Calculated properties

A15 AuV3 [No. 223], -0.8% biaxial strain parallel to (110)
functional: PET-MAD-S 1.6 (machine-learned potential)
E_strained − E_unstrained: 1.309 meV/atom
mean in-plane normal stress in the tension-positive convention: -1.869 GPa

Cu2AgBr4 [No. 82]
functional: PET-OMat-S (machine-learned potential)
elastic modulus C44: 9.27 GPa
ν_H: 0.320
polycrystalline longitudinal elastic wave velocity v_l: 2.151 km s⁻¹
v_t (polycrystal): 1.107 km s⁻¹
elastic-constant Debye temperature T_D: 121.6 K

CoNi2Ru [I4/mmm]
functional: RPA@PBEsol
remark: doubtful: it includes the strain energy of another functional's geometry
formation energy per atom: 0.19 eV/atom

Sn2ZrS2Se4 [No. 156]
functional: TASK
computed band gap: 1.01 eV

Ru2Si [No. 225], under an applied pressure of 8 GPa
functional: DFT-r2SCAN
average volume per atom: 14.1 Å^3/atom

Ag3ScCa2 [No. 123]
functional: GAM
electronic density of states near the Fermi level (within about 0.4 eV): 0.884 states/eV per atom

Nb5Ta4 [No. 164]
functional: HISS
computed band gap: 0.00 eV

ScLuCCl2 [No. 10]
functional: optB88-vdW
directional harmonic mean hole mass ⟨1/m_h*⟩⁻¹: 0.843 m0
mixing energy relative to Lu2CCl2 and Sc2CCl2 in the R-3m structure: 8.163 meV/atom

zirconium titanate (ZrTiO4) [No. 26]
functional: SCAN0
computed band gap: 5.45 eV
lab value: ZrTiO4 (alloy, Pbcn): band gap = 3.65 eV (diffuse reflectance at room temperature)

Al3Ga2InSb6 [No. 156], under an applied pressure of 2 GPa
functional: MACE-MPA-0 (machine-learned potential)
remark: without LO-TO splitting
ω_max(Γ): 304 1/cm

CuIrMg4 [No. 97]
functional: vdW-DF-cx
computed band gap: 0.00 eV

MoCaSr2O6 [No. 12]
functional: DFT-PBEsol
v_t (polycrystal): 3.176 km s⁻¹
elastic-constant Debye temperature T_D: 443.7 K

Cr2AgScO8 [No. 119], under an applied pressure of 7.5 GPa
functional: mBJ
computed band gap: 0.59 eV

ZrSr6O8 [No. 225], [111] axis strained by +4.5%, remaining dimensions unchanged
functional: HSE06+BSE
refractive index at 589 nm including excitonic effects: 1.975

GaScSe2O6F2 [No. 6]
functional: optB88-vdW
remark: doubtful: it includes the strain energy of another functional's geometry
formation energy per atom: -1.98 eV/atom

Ba2C3 [No. 58]
functional: MACE-MPA-0+D3(BJ) (machine-learned potential)
remark: doubtful: it relaxed to a cell whose proportions differ from the given one's by over 8%; without LO-TO splitting
ω_max(Γ): 1699 1/cm

VSnS3Se [Pm]
functional: HSE06+D3(BJ)
average volume per atom: 20.2 Å^3/atom

CaCuTeF [P4/nmm]
functional: SevenNet-0 (machine-learned potential)
wavenumber of the lowest-lying optical phonon at the Brillouin zone centre (negative if imaginary): 20.41 1/cm

Ba2HgCu [R3m]
functional: HISS
average volume per atom: 41.9 Å^3/atom

Hg3K6O [No. 12], under an applied pressure of 1 GPa
functional: DFT (LDA)
electronic density of states near the Fermi level (within about 0.2 eV): 0.546 states/eV per atom

Li3AgSn2O6 [P21]
functional: DFT (LDA)
remark: doubtful: it includes the strain energy of another functional's geometry
formation energy per atom: -1.67 eV/atom

SrSb2 [No. 11]
functional: DFT-HSE06
average volume per atom: 32.2 Å^3/atom

Ni2FeTe4 [No. 12], under an applied pressure of 10 GPa
functional: DFT-HSE06
electronic density of states near the Fermi level (within about 0.2 eV): 0.366 states/eV per atom

tellurium dioxide (TeO2) [No. 43]
functional: WC
computed band gap: 3.18 eV
lab value: TeO2 (amorphous): optical gap = 3.37 eV

AlGaCuIr [No. 67]
functional: DFT-PBEsol
electronic density of states near the Fermi level (within about 0.2 eV): 0.089 states/eV per atom
Voigt–Reuss–Hill shear modulus: 89.30 GPa
Hill Young's modulus E_H: 231.7 GPa
ν_H: 0.297
polycrystalline longitudinal elastic wave velocity v_l: 5.307 km s⁻¹
v_t (polycrystal): 2.850 km s⁻¹

HfAlNaO4 [No. 82], using the NaAlVO4 cell parameters
functional: DFT-r2SCAN
remark: without LO-TO splitting
ω_max(Γ): 848 1/cm

Zn3MgCd2Te6 [No. 1]
functional: DFT-r2SCAN
mean separation ⟨d⟩ between magnesium and its 4 closest neighbors: 2.778 Å

HPbOI [No. 12]
functional: r2SCAN+rVV10
average nearest-neighbor distance for oxygen atoms: 0.969 Å

InZnPtRh [No. 47]
functional: PET-MAD-S 1.6 (machine-learned potential)
formation energy per atom: -0.52 eV/atom

Cu2MgGeSe4 [No. 121]
functional: evGW0@r2SCAN
computed band gap: 0.93 eV

AuSr2Sb [No. 123]
functional: r2SCAN+D3(BJ)
remark: doubtful: it includes the strain energy of another functional's geometry
formation energy per atom: -0.99 eV/atom

Mg2SeTe [No. 156]
functional: DFT-PBEsol
formation energy per atom: -1.00 eV/atom